Within r2SCAN, from the optical spectrum, Na5Ca3SbN in P4mm (wavelength: 800, thickness: 10) is found to have a conduction-electron plasma energy of 2.67 eV.

La1 S1 Te2 in Cmcm, orthorhombic was studied in r2SCAN+rVV10, where its largest principal plasma frequency equals 4.58 eV and its plasma frequency spread Δωp (max − min) equals 4.04 eV.

Within HSE06, Cu3TaTe4 in P-43m is found to have a HSE06 Fermi surface complexity factor for electrons of 3.2, a HSE06 electron effective mass along the lightest direction of 1.42 m_0, a largest principal electron effective mass (HSE06) of 1.42 m_0, a smallest HSE06 direct gap between the first and second conduction bands near the band edge of 0.28 eV, an assured electron Fermi-surface complexity factor Nv*K* at the HSE06 level of 3.2 and an assured HSE06 electron DOS effective mass of 3.08 m_0.

Within r2SCAN+rVV10, O1 S1 Sc2 in P6₃/mmc, hexagonal is found to have a bulk modulus of 142 GPa.

Within Meep, on r2SCAN with the gap of HSE06, NiO₂ (nickel dioxide) in P2/m, monoclinic is found to have an extinction ratio of the wire-grid polariser at a wavelength of 365 nm of 45.7 dB and a transmission of the wire grid at 365 nm of 59 %.

Within r2SCAN, harmonic, Pd6 Y1 Zr1 in Fm3̄m, cubic is found to have a min ω_opt(Γ) (r2SCAN, < 0 if imaginary) of 92 cm⁻¹, an ω_max(Γ) (r2SCAN, no LO-TO splitting) of 208 cm⁻¹, a lowest wavenumber of the cell-doubling phonons calculated with r2SCAN (negative if imaginary) of 75 cm⁻¹, a r²SCAN minimum phonon frequency (negative if imaginary, otherwise set to 0) of 0 cm⁻¹, a maximum phonon wavenumber at the r2SCAN level of 208 cm⁻¹ and a centre of gravity of the r²SCAN vibrational density of states of 139 cm⁻¹.

Within PBEsol, Hf1 Si2 Ta3 V6 in P3m1, trigonal is found to have a bulk modulus of 198 GPa.

Cu1 O1 Rb1 in I4/mmm, tetragonal (temperature: 300) was studied in Boltzmann equation in the hybrid HSE06, where its average κL at 300 K (HSE06, BTE) equals 1.47 W/(m·K), its LTC in the most thermally resistive direction at 300 K from the phonon Boltzmann equation at the HSE06 level equals 1.45 W/(m·K), its ratio of maximum to minimum directional lattice thermal conductivity at 300 K from the Boltzmann transport equation with HSE06 equals 1.03, its HSE06-BTE average phonon linewidth normalized by frequency at 300 K equals 4.10 % and its proportion of lattice thermal conductivity due to interband phonon tunnelling at 300 K (Boltzmann transport, HSE06) equals 11.95 %.

Within r2SCAN, N1 O2 Ti2 in C2/m, monoclinic is found to have a volumetric mass density of 4.44 g cm⁻³, an energy above the convex hull of competing phases of 29 meV/atom, a cohesive energy of 6.71 eV/atom and a DOS(EF) of 0.28 per eV per atom.

Within HSE06, Ir1 P1 S1 in Pmn2₁, orthorhombic is found to have a calculated band gap of 1.9 eV.

RuAs2 in Cmce was studied in rev-vdW-DF2, where its magnetic moment equals 0.0 μ_B/atom.

Au3AsS3 in P-3m1 was studied in Boltzmann equation in r2SCAN+rVV10, where its proportion of κL due to wave-like phonon tunnelling at 300 K (Boltzmann equation, r2SCAN) equals 8.44 %, its lattice thermal conductivity anisotropy ratio κ_max/κ_min at 300 K (BTE, r2SCAN) equals 1.81, its κ_lat along the lowest-conductivity axis (T = 300 K, BTE, r²SCAN) equals 0.66 W/(m·K), its mean relative phonon linewidth at 300 K (BTE, r2SCAN) equals 1.47 % and its Tr(κL)/3 at 300 K from DFT (r2SCAN) and the Boltzmann transport equation equals 1.01 W/(m·K).

Within HSE06, N4 P2 Pb1 in Ama2, orthorhombic is found to have a calculated Eg^dir of 3.62 eV.

Al2 Ca3 Sb4 in I4̄2d, tetragonal was studied in HSE06, where its E_f equals -0.6 eV/atom.

As measured, Ca1 Mg2 Sb2 (P-3m1) has a thermal conductivity of 4.55 W/(m K) (polycrystal, 295 K, laser flash). Ca1 Mg2 Sb2 in P3̄m1, trigonal (temperature: 300, grain: 50) was studied in r2SCAN, where its lattice thermal conductivity along the c axis at 300 K (BTE, r2SCAN) equals 4.93 W/(m·K) and its fraction of bulk lattice thermal conductivity retained at a grain size of 50 nm at 300 K (r2SCAN) equals 51 %.

KMn2As2 in I4/mmm was studied in r2SCAN, where its calculated band gap equals 0.0 eV.